Simulation summary

Ir₄Ga₃Zn (space group P4/mmm, #123) | DFT-PBEsol | stiffness matrix element C33: 361.6 GPa | stiffness matrix element C44: 94.95 GPa | VRH Poisson's ratio: 0.327 | longitudinal sound velocity vl (polycrystalline): 4.836 km s⁻¹ | aggregate shear-wave velocity VS: 2.450 km s⁻¹ | θD from elastic constants: 342.3 K
BaCa2Zn2 (space group Cmmm) | hybrid DFT (HSE06) | incompressibility: 21 GPa
ordered Hg₀.₇₅Zn₀.₂₅Te (space group Amm2, #38), at 4 GPa | HSE12 | calculated minimum direct band gap: 0.915 eV
Sr2TiGeO6 (space group Fm-3m) | DFT-PBEsol | incompressibility: 187 GPa
ZrSn₃Te₈ (space group R3̄m, #166) | HSE06+D3(BJ) | stiffness matrix element C33: 62.86 GPa | stiffness matrix element C44: 10.50 GPa | VRH Poisson's ratio: 0.346
Bi₂Sn₃Sb₆ (space group R3m, #160) | hybrid DFT (HSE06) | atomic volume: 30.7 Å3/atom
ordered K₀.₂Na₀.₈F (space group R3̄m, #166) | hybrid DFT (HSE06) | calculated minimum direct band gap: 8.277 eV
Ge₃Si₄C₇ (space group R3m, #160) | HSE12s+SOC | CBM effective mass: 0.43 m_0
BiSb3Se2Te4 (space group R3m) | vdW-DF-cx (remark: doubtful: it includes the strain energy of another functional's geometry) | formation energy per atom: -0.23 eV/atom
Ti₃MoN₄ (space group P6̄m2, #187) | LAK | density of states N(E) averaged over approximately EF ± 0.2 eV: 0.589 states/eV per atom
RbBaBi (space group P63/mmc) | GAM (remark: without LO-TO splitting) | highest phonon wavenumber at q = 0 (without LO–TO splitting): 84 cm^-1
Ti₂N (space group R3̄m, #166) | HISS (remark: doubtful: the cell is unstable against strain in DFT) | stiffness matrix element C11: 373.8 GPa | stiffness matrix element C12: 126.0 GPa | stiffness matrix element C13: 98.41 GPa | stiffness matrix element C33: 374.4 GPa | stiffness matrix element C44: -27.86 GPa
Ag₂Ni₃In (space group R3̄m, #166) | DFT (r2SCAN) (remark: doubtful) | phonon-limited basal-plane resistivity at room temperature: 22.34 micro-ohm cm
ZrWMo2 (space group Fm-3m) | MS0 | density of states N(E) averaged over approximately EF ± 0.2 eV: 0.732 states/eV per atom | average Fermi velocity: 6.653 10⁵ m/s
B2Al4P5As (space group P3m1) | hybrid DFT (HSE06) | calculated electronic band gap: 1.26 eV
Ba₄AsBiO (space group I4mm, #107) | DFT (r2SCAN) | atomic volume: 35.8 Å3/atom
HfNb₃CN₃ (space group Pm3̄m, #221) | r2SCAN+rVV10 | density of states N(E) averaged over approximately EF ± 0.2 eV: 0.459 states/eV per atom
Ta₃Se (space group Pm3̄n, #223) | WC | atomic volume: 17.2 Å3/atom
Hg2InAlI4 (space group P1), +0.75% biaxial strain in the (001) plane | DFT-PBEsol | distance from aluminum to the furthest atom in its first coordination sphere: 2.584 Å | out-of-plane strain normal to (001): -0.318 %
Ta₄SnC₂As (space group P6̄m2, #187) | DFT (r2SCAN) | intrinsic resistivity at 300 K: 26.0 micro-ohm cm
ordered In₀.₂₅Al₀.₇₅P (space group P3m1, #156) | hybrid DFT (HSE06) | calculated minimum direct band gap: 2.498 eV
Ca₂Zn₃O₅ (space group R3m, #160) | OFR2 | calculated minimum direct band gap: 1.239 eV
Ga₃AlN₂P₂ (space group Cm, #8), +1.5% uniaxial strain along [010], other dimensions held | SCAN | calculated minimum direct band gap: 0.508 eV
BeZn4S3Te2 (space group R3m) | hybrid DFT (HSE06) | atomic volume: 22.3 Å3/atom
I₈Br₃Cl (space group P1, #1) | HSE06+D3(BJ) | calculated electronic band gap: 2.33 eV
CaInAlCl₄F₂ (space group C2, #5) | optPBE-vdW | energy relative to the composition-weighted average of CaInAlF₆ and CaInAlCl₆ in their P312 forms: -15.30 meV per atom
Hf₂Ta₂CN (space group Cmmm, #65) | r2SCAN+SOC | density of states N(E) averaged over approximately EF ± 0.2 eV: 0.395 states/eV per atom
ordered Mg₀.₅Zn₀.₅O (space group Pmn2₁, #31) | DFT-PBEsol | calculated electronic band gap: 1.71 eV; vs measured: Mg0.5Zn0.5O (alloy, P63mc): band gap 4.5 eV (film)
ordered MnS₀.₂₅Te₀.₇₅ (space group R3m, #160) | PBEsol+DMFT (remark: not the ground state) | calculated electronic band gap: 1.97 eV
Hf2N2Se (space group Immm) | DFT (LDA) | longitudinal sound velocity vl (polycrystalline): 4.989 km s⁻¹ | aggregate shear-wave velocity VS: 2.667 km s⁻¹ | θD from elastic constants: 346.5 K
alpha-As2Te3 (space group C2/m), -2% biaxial strain in the (001) plane | r2SCAN+D3(BJ) (remark: without LO-TO splitting) | highest phonon wavenumber at q = 0 (without LO–TO splitting): 205 cm^-1; vs measured: unstrained As2Te3 (alpha, monoclinic, C2/m): highest zone-centre phonon 200 cm⁻¹ (powder, 300 K, Raman spectroscopy)
ordered Sc₀.₅Ga₀.₅N (space group C2/m, #12), on the lattice of ScInN2 | hybrid DFT (HSE06) | calculated minimum direct band gap: 1.915 eV